First-principles data

1. In2B3N5 [Cm]: r2SCAN lattice constant a 10.59 Å, lattice constant b 2.804 Å, lattice constant c 7.849 Å
2. Al2Rh2Si [P-3m1, trigonal]: r2SCAN lattice constant a 4.059 Å, lattice constant c 5.176 Å, density 6.471 g/cm³, mean distance to the nearest neighbour 2.493 Å, mean distance from Si to its 6 nearest neighbours 2.468 Å
3. Ag5Cu3 [P4/mmm, tetragonal], lead replacing silver (site 2 of 3), 1/20 substitution: r2SCAN lattice constant a 2.904 Å, lattice constant c 14.62 Å, mean distance from the doped site to its 13 nearest neighbours 2.938 Å, change in volume per atom 1.997 %
4. BaCo3NiO8 [R-3m, rhombohedral], copper replacing nickel, 1/4 substitution: r2SCAN lattice constant a 5.609 Å, lattice constant c 18.73 Å, mean distance from the doped site to its 6 nearest neighbours 1.963 Å, change in volume per atom 0.918 %
5. AlRe8Ti3 [P3m1, trigonal]: r2SCAN lattice constant a 5.148 Å, lattice constant c 8.375 Å, density 14.34 g/cm³, mean distance to the nearest neighbour 2.661 Å, mean distance from Ti to its 16 nearest neighbours 3.045 Å
6. MoTa7 [P4/mmm, tetragonal], hafnium replacing molybdenum, 1/4 substitution: r2SCAN lattice constant a 4.658 Å, lattice constant c 6.597 Å, mean distance from the doped site to its 8 nearest neighbours 2.917 Å, change in volume per atom 1.115 %
7. Ga2GeIn2SnTe6 [Amm2, orthorhombic]: r2SCAN (remark: doubtful: the k-mesh, or the interpolation on it, may be too coarse) lattice constant a 6.048 Å, lattice constant b 6.075 Å
8. MoPt [P4/mmm, tetragonal]: r2SCAN lattice constant a 2.706 Å, lattice constant c 4.137 Å, density 15.95 g/cm³, mean distance to the nearest neighbour 2.706 Å, shortest distance between two atoms 2.706 Å; vs experiment: MoPt (phase not stated): density = 15.7 g/cm³ (approximate)
9. LiNbO3-type MgO3Ti [R3c, rhombohedral], zinc replacing magnesium, 1/8 substitution: HSE06 lattice constant a 5.063 Å, lattice constant c 13.70 Å, mean distance from the doped site to its 6 nearest neighbours 2.128 Å, change in volume per atom 0.146 %
10. LaRbS2 [R-3m, rhombohedral]: r2SCAN lattice constant a 4.313 Å, lattice constant c 22.97 Å; vs experiment: a = 4.292, c = 22.89 Å (Guinier powder diffraction)
11. CsF4MgTl [I4mm, tetragonal]: HSE06 lattice constant a 4.108 Å, lattice constant c 15.13 Å, density 5.693 g/cm³, mean distance to the nearest neighbour 2.249 Å, mean distance from Mg to its 6 nearest neighbours 2.024 Å
12. AuGa2Pt [P-3m1, trigonal]: r2SCAN lattice constant a 3.921 Å, lattice constant c 5.386 Å